Simulation summary

Within PBEsol, NiTe (space group Cmcm, no. 63) is found to have a volume of 18.8 Å³ per atom. As measured, NiTe (P63/mmc) has a volume of 18.45 Å³/atom (diffraction).
Within r2SCAN, CaLi2Zn2 (space group I4/mmm, no. 139) is found to have a volume of 20.2 Å³ per atom.